Simulation summary

Crystal  Space group  System  experiment  Method  Remark  Volume [Å³/atom]
Hf<sub>3</sub>ZrSe<sub>3</sub>Te<sub>5</sub>  P3m1, trigonal  under 3 GPa  -  HSE06+D3(BJ)  -  24.6
In2Ga5N6Sb  R3m  -  -  r²SCAN  -  15.0
TiTa3SSe7  Pm  -  -  rev-vdW-DF2  -  21.9
MgAu<sub>5</sub>Ag<sub>2</sub>  I4/mmm, tetragonal  -  -  r²SCAN  -  17.3
Co2AlSi2  P-3m1  -  -  MACE-MPA-0 (machine-learned potential)  -  12.4
Ti<sub>2</sub>Co<sub>4</sub>AlIr  P4/mmm, tetragonal  -  -  MACE-MPA-0 (machine-learned potential)  -  12.5
BaCaMnCoO5  I4/mmm  -1% uniaxial strain along [001]  -  r²SCAN  -  12.3
cubic double perovskite Ba<sub>2</sub>ZnUO<sub>6</sub>  -  -  -  GGA-PBEsol  -  14.5
Sr<sub>2</sub>CaMgCl<sub>8</sub>  Cmmm, orthorhombic  biaxial ε<sub>∥</sub> = +1%, (100) plane  -  r²SCAN  -  29.5
InGaSSe  R3m, rhombohedral  -  -  rVV10  -  26.3
tetragonal TaRu  -  +0.75% axial strain in the [001] direction  unstrained TaRu (P4/mmm): volume = 15.37 Å³/atom (diffraction)  SG4  -  15.5
ZnHgSeTe  P3m1  -  -  Stillinger-Weber (force field)  -  28.0
Mn<sub>3</sub>IrRhSe<sub>8</sub>  Cm, monoclinic  under 2 GPa  -  GGA-PBEsol  not the ground state  18.3
PtV<sub>2</sub>S<sub>6</sub>  C2/m, monoclinic  -1% axial strain in the [010] direction  -  rVV10  -  18.1
scheelite-type zirconium orthosilicate  -  biaxial ε<sub>∥</sub> = +1.5%, (110) plane  unstrained ZrSiO4 (I41/a): volume = 9.81 Å³/atom (diffraction)  CHGNet 0.3.0 (machine-learned potential)  -  10.4
Mg2Hg6S5Se3  P3m1  -  -  r²SCAN  -  26.5